When La<sub>3</sub>IrO<sub>7</sub> (space group Cmcm) is calculated with Meep, on r2SCAN with the gap of HSE06, the wire-grid polarisation extinction ratio for 248 nm light is 4.9 dB and the wire-grid transmittance T at λ = 248 nm is 81 %.

We ran DFT-r2SCAN on B2 zirconium cobalt (no spin) and found that its volume is 16 A^3/atom. As measured, ZrCo (Pm-3m) has a volume of 16.29 Å³/atom (diffraction).